When Zn₇Cu (Fmmm, No. 69) (-1.5% (010) biaxial strain) is calculated with DFT-PBEsol (remark: doubtful: the k-mesh, or the interpolation on it, may be too coarse), the electronic density of states near the Fermi level (within about 0.2 eV) is 0.301 states/eV per atom.
We ran PET-OMat-S (machine-learned potential) on Sr3PtIn3Sn2 (P-62m) (+0.5% uniaxial strain along [0001]) and found that its atomic volume is 28.7 A^3/atom.
We ran DFT-PBEsol on YSc₄InN₆ (P3m1, No. 156) and found that its direction-averaged hole mass m_h (harmonic mean) is 0.394 m_0, its G_Hill is 131.9 GPa, its polycrystalline Young's modulus (Hill) is 323.9 GPa, its second-order elastic constant C11 is 391.8 GPa and its second-order elastic constant C12 is 108.3 GPa.
When ordered Sb₀.₅P₀.₅As₂Al₂ (Imm2, No. 44) (under 8 GPa pressure) is calculated with hybrid DFT (HSE06), the electronic density of states near the Fermi level (within about 0.2 eV) is 0.191 states/eV per atom.
When Co₄Pt₃Ni₃ (P3m1, No. 156) is calculated with EAM (force field), the G_Hill is 58.39 GPa, the polycrystalline Young's modulus (Hill) is 158.6 GPa, the second-order elastic constant C11 is 263.8 GPa, the second-order elastic constant C12 is 166.0 GPa, the second-order elastic constant C13 is 132.9 GPa and the second-order elastic constant C33 is 289.3 GPa.
When C₄F₁₂O₅Sb₂ (C2/c, No. 15) (under 3 GPa pressure) is calculated with DD-PBE0, the computed E_g (direct) is 8.986 eV.
We ran HSEsol+SOC on Ta₂Cr (I4/mmm, No. 139) and found that its computed bandgap energy is 0.00 eV.
When C₂₂H₄F₈O₂ (P-1, No. 2) (under 2 GPa pressure) is calculated with r2SCAN+D3(BJ), the atomic volume is 9.5 A^3/atom. Experiment gives C22H4F8O2 (P-1) at ambient pressure a volume of 11.08 Å³/atom (296 K, diffraction).
When AgBC₄PN₃ (R3m, No. 160) (-2.4% axial strain in the [11-20] direction) is calculated with PET-OMat-S (machine-learned potential), the total energy per atom referenced to zero strain is -0.355 meV/atom and the uniaxial normal stress (compression negative) is -0.149 GPa.
When C₂H₉N₁₁O₈ (C2/c, No. 15) (under 0.5 GPa pressure) is calculated with HSE06+D3(BJ), the computed E_g (direct) is 4.700 eV and the direction-averaged hole mass m_h (harmonic mean) is 6.313 m_0.
We ran MACE-MPA-0 (machine-learned potential) on AgGaSe2 (Ibam) (remark: doubtful: it relaxed to a cell whose proportions differ from the given one's by over 8%) and found that its atomic volume is 27.1 A^3/atom. When AgGaSe2 (I-42d) is measured, the volume is 24.26 Å³/atom (diffraction).
When NbSn₂S₆ (P-31m, No. 162) is calculated with MS2 (remark: doubtful: it includes the strain energy of another functional's geometry), the E_form is -0.64 eV/atom.